{"formula": "HfGeSiS₆", "sg": "P2", "xc": "HSE06@PBE", "calculated E_g (direct) [eV]": 2.519}
{"formula": "SnCdTe2", "sg": "R3m", "case": "+4.5% shear strain between [1-100] and [11-20]", "xc": "HSE06@PBE", "remark": "doubtful: the step to a band edge, which was taken from another method's bands, may not hold here", "calculated bandgap [eV]": 0.42}
{"formula": "hcp Pd", "xc": "MACE-MPA-0 (machine-learned potential)", "lowest ω_opt(Γ) (< 0 if imaginary) [1/cm]": 69.68}
{"formula": "WVN2", "sg": "P4/mmm", "xc": "MACE-MPA-0 (machine-learned potential)", "formation enthalpy [eV atom⁻¹]": -0.50}
{"formula": "Sr₂GaTaO₆", "sg": "I4/m", "case": "(001)-plane biaxial strain: -0.5%", "xc": "mBJ", "remark": "doubtful", "directionally averaged hole effective mass (harmonic mean) [m_e]": 1.708}
{"formula": "GeSiC2", "sg": "R3m", "xc": "GGA-PBE", "formation enthalpy [eV atom⁻¹]": 0.30}
{"formula": "Hf₃NbC₂N₂", "sg": "Cm", "case": "-3% [001] uniaxial strain", "xc": "GGA-PBE", "mean atomic volume [Å3/atom]": 11.7}
{"formula": "PdPb₂", "sg": "I4/mcm", "case": "(001)-plane biaxial strain: -1%", "xc": "DFT-LDA", "density of states within about 0.2 eV of the Fermi energy [states/eV per atom]": 0.508}
{"formula": "BaPbSn₂O₆", "sg": "P4/mmm", "case": "-2% [110] uniaxial strain", "xc": "GGA-PBE", "mean atomic volume [Å3/atom]": 14.2}
{"formula": "Cu3PS4", "sg": "Pm", "xc": "DFT-LDA", "calculated bandgap [eV]": 0.00}
{"formula": "In3PAsSb", "sg": "Cm", "case": "-1.2% biaxial strain in the (001) plane", "xc": "GGA-PBEsol", "strain energy per atom [meV/atom]": 2.266, "mean in-plane stress σ_∥ (positive = tensile) [GPa]": -1.025}
{"formula": "SnGeO4", "sg": "Cmmm", "xc": "r²SCAN", "calculated bandgap [eV]": 1.77}
{"formula": "In₄AlPAs₄", "sg": "Cm", "case": "(010)-plane biaxial strain: -2%", "xc": "r²SCAN", "electron effective mass m* [m_e]": 0.06}
{"formula": "ordered Ga₀.₅Al₀.₅As", "sg": "Cc", "xc": "GGA-PBEsol", "formation enthalpy [eV atom⁻¹]": -0.36}
{"formula": "ordered Hg₀.₅Mg₀.₅Se", "sg": "P3m1", "case": "P3m1 configuration, 12% heteroatomic pairs", "xc": "SevenNet-l3i5 (machine-learned potential)", "formation enthalpy [eV atom⁻¹]": -0.72}
{"formula": "1T-PtS₂", "sg": "P3̄m1", "measured": "volume = 18.26 Å³/atom (diffraction)", "xc": "optB88-vdW", "mean atomic volume [Å3/atom]": 18.8}
{"formula": "RbOH", "sg": "Cmcm", "case": "(001)-plane biaxial strain: +2%", "xc": "GGA-PBE", "remark": "doubtful", "lowest ω_opt(Γ) (< 0 if imaginary) [1/cm]": -88.81}
{"formula": "SiC", "sg": "P63mc", "measured": "SiC (R3m): volume = 10.36 Å³/atom (diffraction)", "xc": "r²SCAN", "mean atomic volume [Å3/atom]": 10.3}
{"formula": "Lu2Si2O7", "sg": "C2/m", "case": "+2% biaxial strain in the (001) plane", "xc": "SevenNet-l3i5 (machine-learned potential)", "strain energy per atom [meV/atom]": 6.755, "mean in-plane stress σ_∥ (positive = tensile) [GPa]": 4.188}
{"formula": "Mg2Zn3S4Se", "sg": "R3m", "xc": "GGA-PBEsol", "mean atomic volume [Å3/atom]": 21.2}
{"formula": "TiTaRuCu", "sg": "P4mm", "xc": "PET-OMat-S (machine-learned potential)", "c44 [GPa]": 77.73, "Poisson's ratio from the Hill-averaged bulk and shear moduli": 0.334, "longitudinal wave speed c_L in a polycrystal [km/s]": 5.101, "transverse sound velocity v_t of the polycrystalline aggregate [km/s]": 2.548, "Debye temperature from elastic wave velocities [K]": 344.9}
{"formula": "high quartz (SiO₂)", "case": "+3% biaxial strain parallel to (101̄0), zero out-of-plane strain", "xc": "GLLB-SC", "remark": "doubtful", "directionally averaged hole effective mass (harmonic mean) [m_e]": 3.468}
{"formula": "ordered Si₂.₅Ge₀.₅N₄", "sg": "Pm", "case": "(001)-plane biaxial strain: +1.5%", "xc": "GFN1-xTB (tight binding)", "directionally averaged hole effective mass (harmonic mean) [m_e]": 1.834, "strain energy per atom [meV/atom]": 5.113, "mean in-plane stress σ_∥ (positive = tensile) [GPa]": 4.662}
{"formula": "ordered Hf₀.₂₅Ti₀.₇₅O₂", "sg": "Immm", "case": "(001)-plane biaxial strain: +2.4%", "xc": "GGA-PBE", "remark": "doubtful", "electron effective mass m* [m_e]": 1.12}
{"formula": "MgCu4Sn", "sg": "F-43m", "case": "at 4 GPa", "xc": "GGA-PBE", "remark": "doubtful", "density of states within about 0.2 eV of the Fermi energy [states/eV per atom]": 0.146}
{"formula": "CsVMo₂O₈", "sg": "P3̄m1", "case": "under 2 GPa", "xc": "GGA-PBEsol", "maximum spin magnetic moment on a single atom [Bohr magnetons]": 1.510}
{"formula": "Fe₃Co₂Cu₇", "sg": "P4̄m2", "xc": "r²SCAN", "net magnetic moment μ [Bohr magnetons per atom]": 1.05}
{"formula": "Ti₄Ta₃VC₈", "sg": "C2/m", "case": "+2.4% [001] uniaxial strain", "xc": "r²SCAN", "a-axis lattice constant [Å]": 10.68, "b-axis length [Å]": 6.152, "cell length c [Å]": 5.477, "mass density [g/cm3]": 8.654, "average nearest-neighbor distance [Å]": 2.170, "minimum first-shell distance around Ta [Å]": 2.196}
{"formula": "K₃InF₆", "sg": "Fm3̄m", "xc": "GLLB-SC", "directionally averaged hole effective mass (harmonic mean) [m_e]": 1.581}
{"formula": "cubic CaSnO₃", "xc": "PW91", "remark": "without LO-TO splitting", "highest phonon wavenumber at q = 0 (without LO–TO splitting) [1/cm]": 713}
{"formula": "tetragonal Cu₂HgI₄", "case": "(100)-plane biaxial strain: -1.2%", "measured": "Cu2HgI4 (I-42m): band gap = 1.96 eV (film, optical measurement)", "xc": "GGA-PBEsol", "calculated E_g (direct) [eV]": 0.595}
{"formula": "SnSi3S8", "sg": "C2", "case": "+1.8% shear strain between [010] and [001]", "xc": "HSE", "calculated E_g (direct) [eV]": 3.356}